{"formula": "ordered CdTe0.5Se0.5", "sg": "P-4m2, No. 115", "case": "-4.5% biaxial strain in (001), no Poisson relaxation", "xc": "PW91", "energy difference ΔE with respect to the unstrained lattice [meV atom⁻¹]": 40.50, "average in-plane stress (tensile positive) [GPa]": -4.826}
{"formula": "Cr1 Hf2 N3", "sg": "P-3m1, No. 164", "xc": "PW91", "remark": "not the ground state", "theoretical bandgap energy [eV]": 0.00}
{"formula": "Cu2ClBr", "sg": "Amm2", "xc": "PBEsol", "density ρ [g cm⁻³]": 5.930, "average nearest-neighbor distance [Å]": 2.506, "unit-cell edge length a [Å]": 3.450, "b [Å]": 3.503, "c-axis length [Å]": 11.24, "mean first-shell distance ⟨R⟩ for the Cu site [Å]": 2.567}
{"formula": "TaW2", "sg": "Fmmm", "case": "+2.4% biaxial strain in the (001) plane, other dimensions held", "xc": "MACE-MPA-0 (machine-learned potential)", "energy difference ΔE with respect to the unstrained lattice [meV atom⁻¹]": 39.79, "average in-plane stress (tensile positive) [GPa]": 14.56}
{"formula": "calcite-type zinc(II) carbonate", "xc": "r2SCAN", "remark": "doubtful", "volume [Å³ per atom]": 9.4, "experiment": "volume 9.39 Å³/atom (diffraction)"}
{"formula": "MgSiN2", "sg": "R3m", "xc": "BLYP", "remark": "without LO-TO splitting", "highest phonon wavenumber at q = 0 (without LO–TO splitting) [1/cm]": 996, "experiment": "MgSiN2 (wurtzite-derived orthorhombic, Pna21): highest zone-centre phonon 1026 cm⁻¹ (powder, Raman)"}
{"formula": "Hf1 P1 Rh1 Si1", "sg": "P4/nmm, No. 129", "xc": "PBEsol", "volume [Å³ per atom]": 15.2}
{"formula": "Gd1 Tl1 Zn1", "sg": "P63/mmc, No. 194", "case": "+1.6% isotropic strain within the (0001) plane", "xc": "PBE", "max. atomic spin moment ms [μB]": 7.082}
{"formula": "α-BaSnP2O8", "case": "[010] axis strained uniaxially by -3%", "xc": "vdW-DF-C09", "remark": "doubtful", "direction-averaged hole mass mh (harmonic mean) [m_e]": 1.868}
{"formula": "inverse spinel magnesium gallium oxide", "sg": "Imma, No. 74", "case": "[001] axis strained uniaxially by +2.25%", "xc": "HSE06@PBE", "theoretical minimum direct energy gap [eV]": 4.311}
{"formula": "TiMo2PtS8", "sg": "P3m1", "xc": "optB88-vdW", "DOS near EF (about ±0.4 eV) [states/eV per atom]": 0.313}
{"formula": "Si", "sg": "I-43m", "xc": "SevenNet-l3i5 (machine-learned potential)", "volume [Å³ per atom]": 22.6, "experiment": "Si (Fd-3m): volume 20.02 Å³/atom (298 K, diffraction)"}
{"formula": "Mg1 Ni14 Sr3", "sg": "R3m, No. 160", "xc": "PBE", "unit-cell edge length a [Å]": 5.042, "c-axis length [Å]": 35.86}
{"formula": "ordered In0.75Al0.25N", "sg": "C2/m, No. 12", "xc": "PBE", "density ρ [g cm⁻³]": 7.437, "average nearest-neighbor distance [Å]": 2.204, "unit-cell edge length a [Å]": 10.72, "b [Å]": 3.220, "c-axis length [Å]": 5.615, "β (conventional cell) [°]": 100.1}
{"formula": "S2 Se2 V1 W1", "sg": "P3m1, No. 156", "case": "+1% isotropic strain within the (0001) plane", "xc": "LDA", "DOS near EF (about ±0.2 eV) [states/eV per atom]": 0.466, "electron spin polarization in an energy window around EF [%]": -21.29, "max. atomic spin moment ms [μB]": 0.436}
{"formula": "BaFeO3", "sg": "Pm-3m", "xc": "HSE06", "max. atomic spin moment ms [μB]": 3.519}
{"formula": "Hf4PtCd", "sg": "C2/m", "xc": "PBE", "ΔHf [eV atom⁻¹]": -0.39}
{"formula": "α-elemental tin", "xc": "TPSS", "volume [Å³ per atom]": 36.2, "experiment": "volume 34.19 Å³/atom (diffraction)"}
{"formula": "lead(II) selenide (PbSe)", "case": "free-standing 2D crystal, biaxial in-plane strain ε = -1.2%", "xc": "HSEsol", "theoretical minimum direct energy gap [eV]": 1.690}
{"formula": "CuAlTi2O6", "sg": "R3", "case": "-1.2% biaxial strain in the (0001) plane", "xc": "r2SCAN", "strain perpendicular to the (0001) plane [%]": 0.947}
{"formula": "W4CrN5", "sg": "I4/m", "case": "at 3 GPa", "xc": "PBE", "DOS near EF (about ±0.2 eV) [states/eV per atom]": 0.285, "electron spin polarization in an energy window around EF [%]": 22.12, "max. atomic spin moment ms [μB]": 3.121}
{"formula": "B2 C3 Ni9 Zn3", "sg": "P-62m, No. 189", "xc": "PBE", "ΔHf [eV atom⁻¹]": 0.03}
{"formula": "Ge1 Sn5", "sg": "P3m1, No. 156", "xc": "PBEsol", "theoretical bandgap energy [eV]": 0.00}
{"formula": "Al4 S2 Se1 Te1", "sg": "P3m1, No. 156", "xc": "LDA", "remark": "doubtful: it includes the strain energy of another functional's geometry", "ΔHf [eV atom⁻¹]": -0.71}
{"formula": "ordered Si0.875Ge0.125", "sg": "P-43m, No. 215", "xc": "PET-OMat-S (machine-learned potential)", "shear modulus (VRH average) [GPa]": 58.85, "VRH-averaged elastic modulus E [GPa]": 143.1, "elastic tensor component C11 [GPa]": 143.1, "elastic tensor component C12 [GPa]": 54.12, "elastic tensor component C44 [GPa]": 70.95, "νH": 0.215}
{"formula": "Hf2 N4 Ti1 Zr1", "sg": "P2/m, No. 10", "case": "-1% isotropic strain within the (001) plane", "xc": "PBEsol", "unit-cell edge length a [Å]": 5.390, "b [Å]": 3.122, "c-axis length [Å]": 5.485, "density ρ [g cm⁻³]": 10.52, "average nearest-neighbor distance [Å]": 2.204, "minimum first-shell distance around Ti [Å]": 2.197}
{"formula": "Co1 Fe4 Ni1", "sg": "Pm, No. 6", "xc": "PBE", "remark": "doubtful: it includes the strain energy of another functional's geometry", "ΔHf [eV atom⁻¹]": 0.01}
{"formula": "antifluorite lithia", "case": "+2% biaxial strain in (111), no Poisson relaxation", "xc": "GW (G0W0 from PBE)", "theoretical bandgap energy [eV]": 7.17, "experiment": "unstrained Li2O (Fm-3m): optical gap 6.6 eV (optical absorption)"}
{"formula": "Al1 Ga1 In2 O4", "sg": "P-31m, No. 162", "case": "-1.5% biaxial strain in (0001), no Poisson relaxation", "xc": "PET-OMAD-S (machine-learned potential)", "energy difference ΔE with respect to the unstrained lattice [meV atom⁻¹]": 6.854, "average in-plane stress (tensile positive) [GPa]": -6.197}
{"formula": "Hf2VPtSi4", "sg": "Pm", "case": "+2% uniaxial strain along [100], other dimensions held", "xc": "r2SCAN", "average nearest-neighbor distance [Å]": 2.507, "minimum first-shell distance around V [Å]": 2.503, "d_max from V to its first coordination shell [Å]": 3.173}
{"formula": "Fe1 Ni1 O2", "sg": "R-3m, No. 166", "xc": "PBE", "remark": "doubtful", "magnetic moment [μB per atom]": 1.05}
{"formula": "Fe1 Pt1", "sg": "R-3m, No. 166", "case": "-3% biaxial strain in (0001), no Poisson relaxation", "xc": "PBEsol", "remark": "not the ground state; doubtful", "energy difference ΔE with respect to the unstrained lattice [meV atom⁻¹]": 45.98}